{"compound": "Pb2CSn", "space_group": "P3m1", "method": "r2SCAN meta-GGA", "volume [Å³/atom]": 26.0}
{"compound": "gallium monosulfide", "system": "sheet, parallel bilayer, S-on-Ga stacking", "method": "HSE06@PBE", "electron affinity [eV]": 3.57}
{"compound": "Cd2 Mg2 Se1 Te3", "space_group": "Pmm2", "method": "DFT (PBEsol)", "mean electron mass [m_e]": 0.11}
{"compound": "A15 Nb3Pt", "space_group": "Pm-3n", "method": "r2SCAN meta-GGA", "energy of formation [eV/atom]": -0.47}
{"compound": "hafnium(IV) selenide", "system": "sheet, bilayer, parallel stacking, Se above subsurface Se", "method": "revTPSS", "electron affinity [eV]": 5.10}
{"compound": "Bi1 Sb1 Te3", "system": "sheet, two monolayers in the same orientation, tellurium above tellurium", "method": "PBE+D3(BJ)", "binding energy of the two layers [J/m²]": 0.242}
{"compound": "Mo1 Se1 Te1", "system": "sheet", "method": "rev-vdW-DF2", "remark": "doubtful", "ionization energy [eV]": 5.78}
{"compound": "tantalum disulphide", "system": "sheet", "method": "PET-OMAD-S (machine-learned potential)", "remark": "doubtful: it includes the strain energy of another functional's geometry", "energy of formation [eV/atom]": -1.09}
{"compound": "SnS2", "system": "sheet, two layers, parallel, S over S", "method": "HSEsol", "ionization energy [eV]": 7.36}
{"compound": "Ni2 S1 Se1", "space_group": "P-6m2", "method": "MACE-MPA-0 (machine-learned potential)", "energy of formation [eV/atom]": -0.24}
{"compound": "PdIrCo4Pt2", "space_group": "P2/m", "system": "1 + 1 superlattice", "method": "DFT (PBE)", "density of states within about 0.4 eV of the Fermi level [states/eV per atom]": 1.126, "spin polarisation near the Fermi level [%]": -53.77, "largest spin moment on one atom [μB]": 1.976}
{"compound": "niobium(IV) sulfide", "system": "sheet", "method": "DFT-LDA", "density of states within about 0.2 eV of the Fermi level [states/eV per atom]": 0.829}
{"compound": "C1 Hf1 N1 Zr1", "space_group": "Pm", "system": "m/n superlattice, m = 2, n = 2", "method": "DFT (PBE)", "remark": "doubtful: the k-mesh, or the interpolation on it, may be too coarse", "density of states within about 0.4 eV of the Fermi level [states/eV per atom]": 0.267}
{"compound": "S1 Se1 Sn1", "system": "sheet, double layer, interlayer rotation 180°, Se at the S top site", "method": "r2SCAN+D3(BJ)", "remark": "doubtful", "ionization energy [eV]": 6.65}
{"compound": "Hf1 N2 Zr1", "space_group": "P-6m2", "method": "DFT (PBE)", "lattice constant a [Å]": 3.173, "lattice constant c [Å]": 5.471, "density [g/cm³]": 10.36, "mean distance to the nearest neighbour [Å]": 2.281, "mean distance from Hf to its 6 nearest neighbours [Å]": 2.275}
{"compound": "Se1 Sn2 Te1", "space_group": "P4/mmm", "method": "SevenNet-l3i5 (machine-learned potential)", "energy of formation [eV/atom]": -0.33}
{"compound": "Ba2 Ge1 O6 Sn1", "space_group": "P4/mmm", "system": "m/n superlattice, m = 2, n = 2", "method": "MACE-MPA-0 (machine-learned potential)", "energy of formation [eV/atom]": -2.26}
{"compound": "zinc thioindate", "system": "sheet, two monolayers stacked with a 180° twist, sulfur above deeper-lying sulfur", "method": "r2SCAN+D3(BJ)", "remark": "doubtful", "density of states within about 0.2 eV of the Fermi level [states/eV per atom]": 0.130}
{"compound": "Hg1 S1 Se1 Zn1", "space_group": "P3m1", "method": "PET-OMat-S+D3(BJ) (machine-learned potential)", "volume [Å³/atom]": 24.2}
{"compound": "PdPtNi2Zn4", "space_group": "Pmmm", "system": "1 + 1 superlattice", "method": "MACE-MPA-0 (machine-learned potential)", "energy of formation [eV/atom]": -0.39}
{"compound": "S4 Sn1 Zr1", "space_group": "C2/m", "method": "PBE+D3(BJ)", "energy of formation [eV/atom]": -1.03}
{"compound": "CuAu-ordered Ga2PAs", "method": "PBEsol+D3(BJ)", "hole mass (harmonic mean over directions) [m_e]": 0.151, "shear modulus (Hill average) [GPa]": 47.14, "Young's modulus (Hill average) [GPa]": 117.6, "elastic constant C11 [GPa]": 150.0, "elastic constant C12 [GPa]": 28.39, "elastic constant C13 [GPa]": 55.43}
{"compound": "SiS2-type beryllium dibromide", "method": "PBE+D3(BJ)", "shear modulus (Hill average) [GPa]": 6.82, "Young's modulus (Hill average) [GPa]": 16.86, "Poisson's ratio (Hill average)": 0.237}
{"compound": "Ba3 Bi2 Sr1", "space_group": "Immm", "method": "optB88-vdW", "density of states within about 0.4 eV of the Fermi level [states/eV per atom]": 0.431}
{"compound": "Cu1 Pt1", "space_group": "P4/mmm", "system": "m/n superlattice, m = 1, n = 1", "method": "RPBE", "remark": "doubtful", "density of states within about 0.4 eV of the Fermi level [states/eV per atom]": 0.833}
{"compound": "Pb1 S4 Sn1 Ta2", "space_group": "P-6m2", "system": "m/n superlattice, m = 2, n = 2", "method": "DFT (PBE)", "remark": "doubtful: it includes the strain energy of another functional's geometry", "energy of formation [eV/atom]": -0.90}
{"compound": "S1 Se1 Zr1", "system": "sheet, parallel bilayer, S-on-Se stacking", "method": "PET-MAD-S 1.6+D3(BJ) (machine-learned potential)", "binding energy of the two layers [J/m²]": 0.233}
{"compound": "NaLiSb2Se4", "space_group": "P21/m", "system": "2 + 2 superlattice", "method": "r2SCAN meta-GGA", "remark": "doubtful: differences from other cells or methods may come from unequal k-meshes, smearings or other settings", "hole mass (harmonic mean over directions) [m_e]": 0.420}
{"compound": "zinc-blende GaAs", "space_group": "F-43m", "method": "DFT-LDA", "volume [Å³/atom]": 22.3, "observed": "volume 22.59 Å³/atom (diffraction)"}
{"compound": "Ge2 Mo1 Si2 W1", "space_group": "C2/m", "system": "m/n superlattice, m = 2, n = 2", "method": "PET-OMat-S (machine-learned potential)", "energy of formation [eV/atom]": -0.18}
{"compound": "Sc2 Se1 Te2", "system": "sheet, two monolayers in the same orientation, tellurium above tellurium", "method": "DFT-LDA", "remark": "doubtful", "ionization energy [eV]": 5.63}
{"compound": "BiSbSeTe2", "system": "sheet, two layers, turned 180°, Te over Sb", "method": "PBE+D3", "remark": "doubtful", "ionization energy [eV]": 4.89}